| formula | space group | method | unoccupied 4f state energy measured from the Fermi energy [eV] | lanthanide valence in the Hubbard-I approximation |
|---|---|---|---|---|
| LaSmAl | Pnma | the Hubbard-I limit (on PBEsol, with multiplets scaled to measurement) | 0.54 | 3 |
| As2 Au1 Sm1 | Pnma | the Hubbard-I limit (on PBEsol, with multiplets scaled to measurement) | 1.45 | 3 |
| SrSmAl8 | P4/mmm | the Hubbard-I limit (on PBEsol, with multiplets scaled to measurement) | 0.40 | 3 |
| C1 Sb1 Sm3 | Pm-3m | the Hubbard-I limit (on PBEsol, with multiplets scaled to measurement) | 0.97 | 3 |